Computed values

When a neutral germanium vacancy (next to 6 Co and 3 Ti) in Ti3Co3Ge2Si [P3] (calculated in a cell of 27 atoms) is calculated with DFT-PBEsol, the density of states within about 0.4 eV of the Fermi energy is 0.805 states/eV per atom.

In experiments on SnS (Pnma), the volume is 24.19 Å³/atom (diffraction). When alpha-SnS is calculated with rVV10, the V/N is 26.0 A^3/atom.